compound; symmetry; case; experimental value; theory; remark; result
CaAl2C2; P-3m1, #164; -; -; DFT-LDA; -; bulk modulus 139 GPa
LaZr2Zn; P4/mmm, #123; -; -; GGA-PBEsol; -; "resistivity times mean free path, ρλ (in the basal plane) 15.84 10⁻¹⁶ Ω m²; resistivity times mean free path, ρλ (along c) 25.79 10⁻¹⁶ Ω m²"
Cu2ZnZrSe4; I-42m, #121; +3% [001]/[100] shear strain; -; DFT-LDA; -; "energy relative to the unstrained cell 0.705 meV/atom; shear stress 0.359 GPa"
B2NP; P-4m2, #115; -; -; vdW-DF3-opt2; -; volume 9 Å³ per atom
InAl2NP2; P3m1; at 16 GPa; -; GGA-PBEsol; -; volume 16 Å³ per atom
Mn5Ge; P-3m1; -; -; PET-OMat-S (machine-learned potential); -; bulk modulus 142 GPa
LaY2Cu; P4mm, #99; -; -; GGA-PBEsol; -; calculated band gap 0.0 eV
ordered Cd0.25Hg0.75O; Pm, #6; +1% equibiaxial strain in (010); -; rVV10; without LO-TO splitting; highest zone-center phonon frequency 517 cm⁻¹
BaPbZnO2Br2; Cm, #8; -; -; SevenNet-l3i5 (machine-learned potential); -; volume 25 Å³ per atom
SrPd4Ag; F-43m; -; -; GGA-PBEsol; -; "Drude plasma energy (mean over directions) 4.181 eV; resistivity times mean free path, ρλ (mean over directions) 13.22 10⁻¹⁶ Ω m²; Poisson's ratio (Hill average) 0.347; longitudinal speed of sound in a polycrystal 4.259 km/s; transverse speed of sound in a polycrystal 2.061 km/s; elastic Debye temperature 263.8 K"
Zr2PdSb3; P-4m2, #115; -1.5% equibiaxial strain in (001); -; r²SCAN; -; "lattice constant a 3.895 Å; lattice constant c 8.767 Å; density 8.165 g/cm³; mean distance to the nearest neighbour 2.886 Å; shortest distance from Zr to its first shell of neighbours 2.951 Å; longest distance from Zr to its first shell of neighbours 3.111 Å"
PtAu; P4/nmm, #129; -; Au0.5Pt0.5 (alloy): band gap 0 eV (metallic, no gap); HISS; -; calculated band gap 0.0 eV
Zn2Cd3Te5; I-4m2; -; -; GGA-PBEsol; -; bulk modulus 45 GPa
LiCu3TiTe4; P-43m, #215; +3% equibiaxial strain in (111); unstrained LiCu3TiTe4 (P-43m): band gap 1.34 eV (powder, diffuse reflectance); HSE; -; calculated band gap 1.8 eV
BaPdBiO6; P312, #149; in the BaPdSbO6 lattice; -; rev-vdW-DF2; -; density of states within about 0.2 eV of the Fermi level 0.970 states/eV per atom
Ir3Ni; P-6m2, #187; -; -; PBEsol+DMFT; -; "largest lasting moment of a d shell in the paramagnet 0.186 μB; largest instantaneous moment of a d shell 1.078 μB; mass enhancement of the quasiparticles 1.203"